| Formula | Space group | Theory | Remark | Result | observed |
|---|---|---|---|---|---|
| Hf4O11Y2 | Cm, no. 8 | GGA-PBE | - | enthalpy of formation -3.5 eV per atom | - |
| Ge2O6Th | P6_3/mcm, no. 193 | r2SCAN meta-GGA | - | enthalpy of formation -2.6 eV per atom | - |
| Be4CoRe | F-43m, no. 216 | r2SCAN meta-GGA | - | maximum on-site magnetic moment 1.63 μB; magnetization 0.47 T; modulus of the electron spin polarization P(EF) 22 %; magnetic energy difference ΔE = E_other − EFM (lowest-energy other order) 46 meV per magnetic atom | - |
| NaFeF3 | R-3 | GGA-PBE | - | ρ 3.32 g cm⁻³; signed distance to the hull of all other phases (positive above) 74 meV atom⁻¹; cohesive energy per atom 4.13 eV per atom | - |
| BaO4S | I4_1/amd, no. 141 | r2SCAN meta-GGA | - | atomic volume 14 A^3/atom | BaO4S (Pnma): volume 14.44 Å³/atom (diffraction) |
| Ag2S4SnTl2 | Ibam, no. 72 | HSE06 hybrid DFT | - | calculated bandgap energy 2.1 eV | - |
| W2Co21B6 | Fm-3m | r2SCAN meta-GGA | the crystal is unstable | negative of the reaction energy (−ΔEr) with solid S 1.26 eV per S atom | - |
| CrO5Sr3 | P4/mmm, no. 123 | r2SCAN+U | - | enthalpy of formation -2.8 eV per atom | - |
| DyInRh | P-62m, no. 189 | GGA-PBE | - | shear modulus 30.8 GPa; Young's modulus 84 GPa | - |
| C15 CaNi2 | Fd-3m | GGA-PBE | - | ρ 5.61 g cm⁻³; signed distance to the hull of all other phases (positive above) -34 meV atom⁻¹; cohesive energy per atom 4.00 eV per atom; N(EF) 1.08 per eV per atom | - |
| RhSiTa | Pnma, no. 62 | GGA-PBE | - | ρ 11.71 g cm⁻³; signed distance to the hull of all other phases (positive above) -149 meV atom⁻¹; cohesive energy per atom 6.98 eV per atom; N(EF) 0.20 per eV per atom | - |
| CLi2O3 | C222_1, no. 20 | PBE0 | - | enthalpy of formation -2.0 eV per atom | CLi2O3 (C2/c): formation enthalpy -1215.9 kJ/mol (298 K) |
| Li4SiSe4 | I-42m | r2SCAN meta-GGA | - | ρ 3.03 g cm⁻³; signed distance to the hull of all other phases (positive above) 61 meV atom⁻¹; cohesive energy per atom 3.46 eV per atom | - |
| ZnIn2S4 | Imma | r2SCAN+rVV10 | - | atomic volume 21 A^3/atom | ZnIn2S4 (R3m): volume 22.90 Å³/atom (diffraction) |
| orthorhombic LaMnO3 | - | r2SCAN+U+rVV10 | - | maximum on-site magnetic moment 3.49 μB; magnetization 0.78 T; modulus of the electron spin polarization P(EF) 100 %; magnetic energy difference ΔE = E_other − EFM (lowest-energy other order) 32 meV per magnetic atom | ordered moment 3.87 μB (orthorhombic, for Mn) |
| Mn3O8P2 | Cmce, no. 64 | r2SCAN+U | - | magnetic moment 0.0 μB/atom | - |
| Th3C2N3 | Cm | GGA-PBE | - | enthalpy of formation -1.0 eV per atom | - |
| Cr5CsTe8 | C2/m, no. 12 | r2SCAN meta-GGA | - | enthalpy of formation -0.6 eV per atom | - |
| In3La2Sn3 | Pmmm, no. 47 | GGA-PBE | - | ρ 7.32 g cm⁻³; signed distance to the hull of all other phases (positive above) -23 meV atom⁻¹; cohesive energy per atom 3.67 eV per atom; N(EF) 0.54 per eV per atom | - |
| P2Ru2Yb | I4/mmm, no. 139 | r2SCAN meta-GGA | - | shear modulus 99.7 GPa; Young's modulus 243 GPa | - |
| AsMnO4 | Cmmm, no. 65 | r2SCAN+U | - | atomic volume 10 A^3/atom | AsMnO4 (P21/c): volume 11.89 Å³/atom (293 K, diffraction) |
| GeN2Zn | Pmc2_1, no. 26 | HSE06 hybrid DFT | - | enthalpy of formation -0.2 eV per atom | - |
| Br2Fe2N | I4/mmm, no. 139 | r2SCAN+rVV10 | - | maximum on-site magnetic moment 3.14 μB; magnetization 0.00 T; modulus of the electron spin polarization P(EF) 0.0 %; magnetic energy difference ΔE = E_other − EFM (lowest-energy other order) -206 meV per magnetic atom | - |
| F3KV | P6_3/mmc, no. 194 | r2SCAN meta-GGA | - | atomic volume 15 A^3/atom | F3KV (Pm-3m): volume 14.10 Å³/atom (diffraction) |